DFT results

compound	symmetry	system	method	remark	low-frequency dielectric constant	observed
YAl2N3	P-3m1, #164	-	DFT (PBE)	-	39	-
ZnGaPS	R3m, #160	biaxially strained by -0.5% in the (0001) plane	DFT (PBEsol)	-	11	-
CdZnSc4O8	F-43m, #216	with the lattice vectors of CdZnIn4O8	DFT (PBEsol)	-	22	-
rock-salt rubidium chloride	-	-	DFT (PBEsol)	-	5	static permittivity 4.9 (single crystal, 293 K, at 1 kHz)
MgGeN2	R-3m	+1.6% uniaxial strain along [0001], other dimensions held	DFT (PBE)	-	26	-
HfGeO4	P-421m	on the lattice of HfTiO4	DFT (PBEsol)	-	28	-
CdZn3Te4	Cm, #8	-	DFT (PBEsol)	doubtful	11	-
GeSi4C5	I-4, #82	-	DFT (PBEsol)	-	11	-
PbF2	P42/mnm	-	DFT (PBEsol)	-	17	PbF2 (cubic, Fm-3m): static permittivity 29.3
kalsilite KAlSiO4	P31c, #159	biaxially strained by -2% in the (0001) plane	DFT (PBEsol)	-	6	-
ZrTiCo2As2	P-4m2, #115	-	BLYP	doubtful	32	-
B3NP2	Imm2	+1% biaxial strain in the (100) plane	DFT (PBEsol)	doubtful	10	-
Li2GeTeO6	R3, #146	-	DFT (PBE)	-	16	-
YAl3N4	P3m1, #156	-	DFT (PBEsol)	-	11	-
Li3VO4	Pmn21	-	DFT (r2SCAN)	-	7	static permittivity 6.65 (powder, microwave dielectric measurement)
Cd3ZnS2Se2	Cmm2, #35	-	DFT (r2SCAN)	-	10	-
MoSSe	P-6m2, #187	biaxially strained by -1.6% in the (0001) plane	PBE+D3(BJ)	doubtful	14	-
GaSc3N4	Pmm2	at 8 GPa	DFT (PBE)	-	76	-
bixbyite lanthana	-	biaxially strained by +1.6% in the (111) plane	DFT (r2SCAN)	-	18	La2O3 (Ia-3): static permittivity 17 (film, electrical measurement)
alpha-cristobalite germania	-	uniaxial strain ε = -0.5% along [110]	DFT (PBEsol)	-	6	unstrained GeO2 (P42/mnm): static permittivity 14.5 (single crystal, in the basal plane, infrared reflectance)
tetragonal silicon disulfide	-	+1.5% (001) biaxial strain, out-of-plane dimension fixed	DFT (LDA)	-	8	-
InAl3Sb4	Pmm2, #25	biaxially strained by -0.75% in the (100) plane	DFT (PBE)	doubtful	16	-
CdZnS2	P3m1, #156	-	DFT (PBEsol)	doubtful: the k-mesh, or the interpolation on it, may be too coarse	9	-
Li7Ag2N3	R-3m	-	DFT (PBE)	doubtful	12	-
MgCdZnSe3	P3m1, #156	-	DFT (PBEsol)	doubtful	10	-
LuF3	P-3m1	at 12 GPa	DFT (PBEsol)	-	9	LuF3 (Pnma) at ambient pressure: static permittivity 9.093 (along a, 295 K, polarized infrared reflectance)
antifluorite sodium telluride	-	-	PW91	-	8	-
MgZnO2	P-4m2, #115	biaxially strained by -2% in the (001) plane	DFT (PBE)	-	8	-
MgCdZn2Se4	Cm, #8	-	DFT (PBEsol)	doubtful	10	-
Sr2TiZrO6	I4/m, #87	-	DFT (PBEsol)	-	74	-
RbCaF3 (rubidium calcium fluoride)	Pm-3m, #221	-	LDA+U	-	20	-
2H-tin disulfide	-	biaxially strained by +1.6% in the (0001) plane	PBE+D3(BJ)	-	16	unstrained SnS2 (P-3m1): static permittivity 17.8 (in the basal plane)